DFT results

WMoNiAl [F-43m] by HISS → theoretical VBM–CBM gap 0.0 eV
InBiO2 [P63/mmc], -3.6% biaxial strain in the (11-20) plane, other dimensions held by hybrid DFT (HSE06) → N(E) within ~0.2 eV of E<sub>F</sub> 0.127 states/eV per atom, E(ε) − E(0) 47.73 meV/atom, average in-plane stress (tensile positive) -14.10 GPa
InGa<sub>5</sub>P<sub>6</sub> [P-4m2], at the lattice parameters of InGa<sub>5</sub>As<sub>6</sub> by hybrid DFT (HSE06) → theoretical E<sub>g</sub>^dir 1.490 eV
BaIn<sub>2</sub>Ga<sub>2</sub> [I4/mmm], under 2 GPa pressure by DFT (r2SCAN) → relative volume variation -3.781 %
K<sub>3</sub>ScCl<sub>6</sub> [R-3] by DFT (r2SCAN) (remark: doubtful) → electron effective mass 6.04 m₀
Ca8SeSTe6 [Pmm2, orthorhombic] by DFT (r2SCAN) → theoretical VBM–CBM gap 2.5 eV
CrB-type YSi [Cmcm] by HISS → N(E) within ~0.2 eV of E<sub>F</sub> 0.392 states/eV per atom, Fermi-surface average of v<sub>F</sub> 5.675 10⁵ m/s
NbWIrO9 [P3m1] by DFT (r2SCAN) → formation enthalpy -1.7 eV atom⁻¹
calcium peroxide (CaO<sub>2</sub>) [Pna2<sub>1</sub>], biaxially strained by -3% in the (001) plane, cell otherwise fixed by DFT (r2SCAN) → static relative permittivity 8
HgZnSeTe [P3m1] by DFT (r2SCAN) → lowest Γ-point phonon frequency excluding acoustic modes (imaginary reported as negative) 13.45 cm^-1
silver indium telluride (AgInTe<sub>2</sub>) [R3m] by DFT (PBEsol) (remark: without LO-TO splitting) → highest-frequency Γ mode without LO–TO splitting 179 cm^-1; vs lab value: AgInTe2 (I-42d): highest zone-centre phonon 168 cm⁻¹ (far-infrared reflectivity)
YNi3ZnAl [P2/m] by MACE-MPA-0 (machine-learned potential) → Voigt–Reuss–Hill shear modulus 56.60 GPa, Hill-averaged Young's modulus 145.1 GPa, Hill-averaged Poisson ratio 0.281, longitudinal wave speed c<sub>L</sub> in a polycrystal 5.291 km s⁻¹, speed of sound (shear waves, polycrystal) 2.918 km s⁻¹, Θ<sub>D</sub> (elastic) 393.6 K
YNbN<sub>2</sub> [P6<sub>3</sub>/mmc], biaxially strained by +1.5% in the (0001) plane by DFT (PBEsol) → N(E) within ~0.2 eV of E<sub>F</sub> 0.015 states/eV per atom, E(ε) − E(0) 8.616 meV/atom, average in-plane stress (tensile positive) 7.562 GPa
Ta<sub>3</sub>Mo [Cmcm] by TPSS → theoretical VBM–CBM gap 0.0 eV
BeMg<sub>3</sub>S<sub>4</sub> [P-43m] by DFT (LDA) → average volume per atom 20 Å3/atom
Hg4SSeTe2 [I-42m, tetragonal] by AM05 → average volume per atom 31 Å3/atom